First-principles data

We ran WC on F$_3$LiNa$_2$O$_3$W [R3, no. 146] (remark: doubtful: it includes the strain energy of another functional's geometry) and found that its ΔH$_f$ is -2.56 eV/atom.
When a neutral vanadium monovacancy (site 1 of 2) in C$_3$Nb$_3$TaV$_2$ [P3m1, no. 156] (supercell of 36 atoms) is calculated with HISS, the D(E) averaged from about 0.4 eV below to about 0.4 eV above E$_F$ is 0.278 states/eV per atom.
When OP$_3$S$_4$Sc$_8$ [R$\bar{3}$m, no. 166] is calculated with LDA, the D(E) averaged from about 0.4 eV below to about 0.4 eV above E$_F$ is 0.413 states/eV per atom.
We ran r2SCAN on the neutral indium self-interstitial in Au$_2$InTi$_3$ [P4/mmm, no. 123] (supercell of 24 atoms) (remark: doubtful) and found that its total magnetization of the cell is 12.19 μ_B.
We ran rMS-RPBEl on C$_4$NbSiTi$_2$ [P3m1, no. 156] (remark: doubtful: it includes the strain energy of another functional's geometry) and found that its ΔH$_f$ is -0.08 eV/atom.
When the (100) face of CoMn$_2$Ni [I$\bar{4}$m2, no. 119] (t$_{film}$ = 3.5 Å) is calculated with HSE06, the magnetic moment is 2.84 μ_B/atom.
When germanium substituting for aluminum in Al$_2$CaTe$_4$ [Cccm, no. 66] (sublattice concentration 1/12) is calculated with r2SCAN, the energy of substitution is 1.84 eV.
When a neutral S vacancy (next to 2 Mo and 1 Zr) in Zr2WMoS8 [Pmm2] (24-atom cell, from the pure elements) is calculated with HSE06+D3(BJ) (remark: doubtful: it includes the strain energy of another functional's geometry), the formation enthalpy is 2.73 eV.
We ran r2SCAN on GeSn [P6$_3$mc, no. 186] and found that its unit-cell parameter a is 4.318 Å, its cell length c is 7.120 Å, its mass per unit volume is 5.529 g/cm³, its average nearest-neighbor distance ⟨d$_{NN}$⟩ is 2.649 Å and its minimum interatomic distance excluding H atoms is 2.649 Å.
We ran rMS-RPBEl on Al$_4$GaLa$_3$O$_{12}$ [Cm, no. 8] (remark: doubtful) and found that its hole effective mass (harmonic mean over directions) is 1.569 m_0.
Experiment gives Cu2CdGeSe4 (I-42m) a band gap of 1.29 eV (300 K). We ran HSE06 on stannite Cu2CdGeSe4 [I-42m] and found that its theoretical energy band gap is 0.87 eV.
We ran WC on a neutral tellurium monovacancy in TeTi$_3$ [Pm$\bar{3}$n, no. 223] (supercell of 32 atoms) and found that its D(E) averaged from about 0.4 eV below to about 0.4 eV above E$_F$ is 1.448 states/eV per atom.